Within r²SCAN, cubic BaZrO3 (space group Pm-3m) is found to have an atomic volume of 14.9 Å^3/atom. In experiments on it, the volume is 14.73 Å³/atom (diffraction).
Within RS-DDH, the barium scandium oxide Ba3Sc4O9 (space group R-3) (remark: doubtful: the cell's symmetry or starting geometry may have kept it from a lower structure) is found to have a calculated energy gap of 5.56 eV.
intermetallic LiZr3 (space group Pmmn) was studied in PBEsol (remark: doubtful), where its electrical resistivity at 300 K equals 115.2 uOhm cm.
Within r²SCAN, AlB2N3 (space group Imm2) (P = 6 GPa) is found to have an atomic volume of 7.1 Å^3/atom.
the magnesium mercury selenide MgHg3Se4 (space group Pm-3m) was studied in PBEsol, where its atomic volume equals 22.3 Å^3/atom.
Within HSE06, Mg2Zn4Se3S2Te (space group P1) is found to have a bulk elastic modulus of 58 GPa.
the sodium yttrium indium oxide Na2YInO4 (space group P2/m) (at the lattice parameters of Na2YBiO4) was studied in r2SCAN+D3(BJ), where its calculated energy gap equals 2.69 eV.
wurtzite SiGe (P = 6 GPa) was studied in HSE06, where its calculated energy gap equals 0.90 eV. Experimentally, Si0.5Ge0.5 (alloy, amorphous) has an optical gap of 1.45 eV (film, hydrogenated a-Si,Ge:H, about 50 at.% Ge, glow discharge, Tauc plot).
Within PET-OMat-S (machine-learned potential), the gold bismuth sulfide AuBiS2 (space group R-3m) (+1.5% isotropic strain within the (0001) plane) (remark: without LO-TO splitting) is found to have a maximum zone-center phonon frequency (no LO-TO splitting) of 371 cm⁻¹.
Within r²SCAN, GaAlB2N4 (space group Amm2) (remark: doubtful) is found to have a conduction-band effective mass of 0.49 m_0.
Within r²SCAN, Na2YbCl4 (space group I4/mmm) (remark: without LO-TO splitting) is found to have a maximum zone-center phonon frequency (no LO-TO splitting) of 274 cm⁻¹.
Within RS-DDH, Li3PSe3S (space group Cm) is found to have a calculated energy gap of 3.69 eV.